{"formula": "orthorhombic GaAl3P2As2", "sg": "Pmm2", "xc": "PBE", "volume [Å³ per atom]": 22}
{"formula": "Cd2HgS2Se", "sg": "P3m1", "xc": "SevenNet-l3i5 (machine-learned potential)", "volume [Å³ per atom]": 28}
{"formula": "tetragonal Cs2AgBiIBr5", "sg": "I4mm", "case": "at a pressure of 2 GPa", "xc": "PET-OMat-S (machine-learned potential)", "volume [Å³ per atom]": 36}
{"formula": "hexagonal SnO2 (stannic oxide)", "sg": "P6_222", "xc": "PBE", "volume [Å³ per atom]": 23, "experiment": "SnO2 (P42/mnm): volume = 11.91 Å³/atom (diffraction)"}
{"formula": "monoclinic K3CoNi2F9", "sg": "C2/m", "xc": "PBE+U", "volume [Å³ per atom]": 14}
{"formula": "rhombohedral RuCoSi4", "sg": "R-3m", "xc": "MACE-MPA-0 (machine-learned potential)", "volume [Å³ per atom]": 14}
{"formula": "orthorhombic HfZrN", "sg": "Cmmm", "xc": "PBEsol", "volume [Å³ per atom]": 15}
{"formula": "CoNi2CuAl4", "sg": "Pmmm", "case": "+1.5% uniaxial strain along [001]", "xc": "PBEsol", "volume [Å³ per atom]": 12}
{"formula": "rhombohedral Zn2AsI", "sg": "R-3m", "xc": "PBEsol", "volume [Å³ per atom]": 22}
{"formula": "Ir4GeSi3", "sg": "Pmc21", "xc": "PBEsol", "volume [Å³ per atom]": 14}
{"formula": "Th5Sb3", "sg": "P63/mcm", "case": "at 8 GPa", "xc": "PET-MAD-S 1.6 (machine-learned potential)", "volume [Å³ per atom]": 27}
{"formula": "LiMnPO4", "sg": "Pnma", "case": "+1.2% biaxial strain in the (001) plane", "xc": "PET-OMat-S (machine-learned potential)", "volume [Å³ per atom]": 11, "experiment": "unstrained LiMnPO4 (Pnma): volume = 10.81 Å³/atom (diffraction)"}
{"formula": "tetragonal Hf3ZrO8", "sg": "P-4m2", "case": "under biaxial strain of +2% in the (100) plane", "xc": "PBE", "volume [Å³ per atom]": 12}
{"formula": "6H-zinc(II) sulfide", "xc": "r2SCAN", "volume [Å³ per atom]": 20, "experiment": "ZnS (10-layer polytype, P63mc): volume = 19.76 Å³/atom (diffraction)"}
{"formula": "rhombohedral Sb2Te3 (antimony tritelluride)", "sg": "R-3m", "case": "under biaxial strain of +2% in the (0001) plane", "xc": "SevenNet-0+D3(BJ) (machine-learned potential)", "volume [Å³ per atom]": 32, "experiment": "unstrained Sb2Te3 (R-3m): volume = 31.24 Å³/atom (diffraction)"}
{"formula": "cubic Li2TaNbO6", "sg": "Fm-3m", "xc": "PBEsol", "volume [Å³ per atom]": 12}
{"formula": "rhombohedral CdCrSe2", "sg": "R3m", "case": "under uniaxial strain of -2% in the [11-20] direction", "xc": "SevenNet-0 (machine-learned potential)", "volume [Å³ per atom]": 27}
{"formula": "orthorhombic CuPd5P2As2", "sg": "Fmm2", "case": "under biaxial strain of -2.4% in the (010) plane", "xc": "PET-OMat-S (machine-learned potential)", "volume [Å³ per atom]": 18}
{"formula": "rhombohedral TaCr4C5", "sg": "R-3m", "xc": "PBEsol", "volume [Å³ per atom]": 9}
{"formula": "LiTiWO5", "sg": "Amm2", "case": "-1.5% uniaxial strain along [001]", "xc": "CHGNet 0.3.0 (machine-learned potential)", "volume [Å³ per atom]": 12}
{"formula": "orthorhombic HfScB2", "sg": "Pmc2_1", "xc": "PBEsol", "volume [Å³ per atom]": 13}
{"formula": "tetragonal K2TaNbO6", "sg": "P4mm", "xc": "SevenNet-0+D3(BJ) (machine-learned potential)", "volume [Å³ per atom]": 13}
{"formula": "orthorhombic SiGe3O8", "sg": "Immm", "case": "under biaxial strain of -1% in the (001) plane", "xc": "rigid-ion Morse (force field)", "volume [Å³ per atom]": 9}
{"formula": "trigonal Ga2AlB3N6", "sg": "P3m1", "xc": "r2SCAN+D3(BJ)", "volume [Å³ per atom]": 10}
{"formula": "In3GaSe4", "sg": "P3m1", "case": "-2% biaxial strain in the (10-10) plane", "xc": "PBE+D3(BJ)", "volume [Å³ per atom]": 27}
{"formula": "tetragonal LiAg2Al2", "sg": "P4/nmm", "xc": "PBEsol", "volume [Å³ per atom]": 18}
{"formula": "rhombohedral Cu3TeS3Cl", "sg": "R3m", "xc": "SevenNet-0 (machine-learned potential)", "volume [Å³ per atom]": 20, "experiment": "volume = 20.34 Å³/atom (293 K, diffraction)"}
{"formula": "A-type gadolinium(III) oxide", "case": "under biaxial strain of -1% in the (0001) plane", "xc": "rigid-ion Morse (force field)", "volume [Å³ per atom]": 15, "experiment": "unstrained Gd2O3 (Ia-3): volume = 15.80 Å³/atom (293 K, diffraction)"}
{"formula": "rhombohedral GeSc2Se2Te2", "sg": "R-3m", "case": "at a pressure of 3 GPa", "xc": "PBE+D3(BJ)", "volume [Å³ per atom]": 25}
{"formula": "cubic Y3TlZnP4", "sg": "P-43m", "xc": "PET-OMAD-S (machine-learned potential)", "volume [Å³ per atom]": 29}
{"formula": "Fe2P-type Pt2Ge", "case": "under uniaxial strain of +1.5% in the [1-100] direction", "xc": "PET-OMAD-S (machine-learned potential)", "volume [Å³ per atom]": 15}
{"formula": "NaFeN", "sg": "P63mc", "case": "-1% biaxial strain in the (10-10) plane", "xc": "PET-OMat-S+D3(BJ) (machine-learned potential)", "volume [Å³ per atom]": 12}